{"formula": "perovskite neodymium scandate", "xc": "Boltzmann equation in the hybrid HSE06", "share of the lattice thermal conductivity that is tunnelling between modes at 300 K by the Boltzmann equation in HSE06 [%]": 8.34, "ratio of the best direction's lattice thermal conductivity to the worst's at 300 K by the Boltzmann equation in HSE06": 1.17, "lattice thermal conductivity in its worst direction at 300 K by the Boltzmann equation in HSE06 [W/(m K)]": 4.69, "mean width of the phonons, as a share of their frequency, at 300 K by the Boltzmann equation in HSE06 [%]": 2.60, "mean lattice thermal conductivity in HSE06 at 300 K [W/(m K)]": 4.96}
{"formula": "Zn3Ti2O7", "sg": "No. 36", "xc": "DFT-HSE06", "theoretical least direct gap [eV]": 4.37, "density [g/cm³]": 5.49, "energy above competing phases [meV/atom]": 86}
{"formula": "YIr2O6(10-12) surface", "sg": "No. 162", "xc": "DFT-r2SCAN", "remark": "perhaps lowered by a distortion", "surface energy [J/m2]": 1.32}
{"formula": "CsAsCl4", "sg": "P21", "xc": "Boltzmann equation in r2SCAN", "mean width of the phonons, as a share of their frequency, in r2SCAN at 300 K [%]": 13.0}
{"formula": "Mg4TiN4", "sg": "No. 2", "xc": "r2SCANh, of the electrons alone, at long wavelengths", "birefringence": 0.073, "refractive index": 2.263}
{"formula": "sulvanite-type copper tantalum telluride", "xc": "HSEsol", "theoretical band gap [eV]": 1.76}
{"formula": "Ca3WO6 (tricalcium tungstate)", "sg": "No. 148", "xc": "DFT-HSE06", "theoretical band gap [eV]": 4.96, "measured": "Ca3WO6 (P21/c): band gap = 3.6 eV (powder, diffuse reflectance)"}
{"formula": "ordered Mg0.2Zn0.8Se", "sg": "No. 82", "case": "temperature: 600, bands: hse06, carriers: electrons, doping: 19", "xc": "perturbation theory (r2SCAN)", "electronic permittivity, as AMSET was given it": 5.9}
{"formula": "pseudobrookite ferric titanate(010) surface", "xc": "r2SCAN+U", "surface energy [J/m2]": 1.00}
{"formula": "HgZnS2", "sg": "R3m", "xc": "DFT-HSE06", "volume [Å³/atom]": 22.8}
{"formula": "Ca2Ge", "sg": "Pnma", "xc": "DFT-r2SCAN", "magnetic moment [μB/atom]": 0.00}
{"formula": "CaSi7N10", "sg": "No. 7", "xc": "DFT-HSE06", "theoretical band gap [eV]": 5.12}